PBEsol predicts that BiTe (bismuth monotelluride) (space group R-3m, No. 166) ((0001) plane strained biaxially by +0.75%) has a lattice constant a of 4.816 Å, a lattice constant c of 9.541 Å, a density of 8.749 g/cm³, a mean distance to the nearest neighbour of 3.203 Å, a shortest distance from Te to its first shell of neighbours of 3.203 Å and a longest distance from Te to its first shell of neighbours of 3.203 Å. Experimentally, unstrained BiTe (tsumoite, P-3m1) has a density of 8.23 g/cm³ (calculated from X-ray cell). LDA gives PtNiSi2 (space group Pmn21, No. 31) a lattice constant a of 3.486 Å, a lattice constant b of 5.318 Å, a lattice constant c of 5.724 Å, a density of 9.700 g/cm³, a mean distance to the nearest neighbour of 2.332 Å and a shortest distance from Si to its first shell of neighbours of 2.329 Å. PBE predicts that PrCr4C4 (space group P42/n, No. 86) has a lattice constant a of 7.120 Å and a lattice constant c of 3.772 Å. PBE predicts that hexagonal argentous oxide (uniaxially strained by +2% along [11-20]) has a lattice constant a of 3.200 Å, a lattice constant c of 4.948 Å, a density of 8.662 g/cm³, a mean distance to the nearest neighbour of 2.338 Å, a shortest distance from Ag to its first shell of neighbours of 2.338 Å and a longest distance from Ag to its first shell of neighbours of 2.347 Å. In experiments on Ag2O (anti-CdI2 type, P-3m1), a = 3.072, c = 4.941 Å (high-temperature/high-pressure form). In experiments on unstrained Ag2O (Pn-3m), the density is 7.1 g/cm³ (293 to 298 K). PBE predicts that ZrTiO4 (space group P21/m) (+1.5% biaxial strain in the (100) plane) has a lattice constant a of 5.356 Å, a lattice constant b of 3.512 Å, a lattice constant c of 7.525 Å, a density of 4.915 g/cm³, a mean distance to the nearest neighbour of 1.982 Å and a shortest distance from O to its first shell of neighbours of 1.944 Å. Experiment gives unstrained ZrTiO4 (orthorhombic, Pbcn) a density of 5.15 g/cm³ (theoretical density from unit cell). PBEsol predicts that ordered TiTa0.5Nb0.5W2 (space group P2/m, No. 10) (uniaxially strained by +0.75% along [100]) has a lattice constant a of 2.791 Å, a lattice constant b of 8.945 Å, a lattice constant c of 5.242 Å, a density of 14.23 g/cm³, a mean distance to the nearest neighbour of 2.727 Å and a shortest distance from Ti to its first shell of neighbours of 2.738 Å. PBEsol gives CoNi3Ge2Si2 (space group Pm) (+4.5% biaxial strain in the (001) plane) a lattice constant a of 5.530 Å, a lattice constant b of 3.405 Å, a lattice constant c of 5.457 Å, a density of 7.053 g/cm³, a mean distance to the nearest neighbour of 2.318 Å and a shortest distance from Co to its first shell of neighbours of 2.251 Å. PBEsol predicts that ordered PtNiGe0.5Si1.5 (space group Pm, No. 6) ((001) plane strained biaxially by +1.6%) has a lattice constant a of 5.470 Å, a lattice constant b of 3.530 Å, a lattice constant c of 5.754 Å, a density of 9.931 g/cm³, a mean distance to the nearest neighbour of 2.331 Å and a shortest distance from Ge to its first shell of neighbours of 2.346 Å. r2SCAN+D3(BJ) predicts that Mg2CdSn5O8 (space group Pm) (at 4 GPa) has a lattice constant a of 7.959 Å, a lattice constant b of 3.508 Å, a lattice constant c of 9.216 Å, a density of 5.886 g/cm³, a mean distance to the nearest neighbour of 2.074 Å and a shortest distance from Cd to its first shell of neighbours of 2.248 Å. LDA gives CeRu4P12 (space group Im-3) (at 4 GPa) a lattice constant a of 7.915 Å, a density of 6.135 g/cm³, a mean distance to the nearest neighbour of 2.335 Å, a shortest distance from Ru to its first shell of neighbours of 2.304 Å, a longest distance from Ru to its first shell of neighbours of 2.304 Å and a change in volume of -2.018 %. When CeRu4P12 (filled skutterudite, Im-3) at ambient pressure is measured, a = 8.038 Å. PBE predicts that Co3Pd5Ni2 (space group P3m1) (+3% uniaxial strain along [11-20]) has a lattice constant a of 2.681 Å, a lattice constant c of 21.21 Å, a density of 10.18 g/cm³, a mean distance to the nearest neighbour of 2.550 Å, a shortest distance from Pd to its first shell of neighbours of 2.597 Å and a longest distance from Pd to its first shell of neighbours of 2.863 Å. PBEsol gives Pb7Bi4Se13 (space group C2/m, No. 12) (uniaxially strained by -0.5% along [100]) a lattice constant a of 13.93 Å, a lattice constant b of 4.213 Å, a lattice constant c of 23.48 Å, a density of 8.039 g/cm³, a mean distance to the nearest neighbour of 2.889 Å and a shortest distance from Se to its first shell of neighbours of 2.773 Å. When Pb7Bi4Se13 (C2/m) is measured, a = 13.991, b = 4.262, c = 23.432 Å (300 K, on the paper's own axes). When unstrained Pb7Bi4Se13 (monoclinic, C2/m) is measured, the density is 7.96 g/cm³ (single crystal, 298 K, X-ray density).